As measured, Bi (R-3m) has a volume of 35.38 Å³/atom (diffraction). According to DFT (LDA), Bi-I has a cell volume per atom of 33.9 A^3/atom.
According to DFT-PBEsol, Ge2Sb2S5 (Cm) (+1.6% uniaxial strain along [001]) has a cell volume per atom of 22.6 A^3/atom.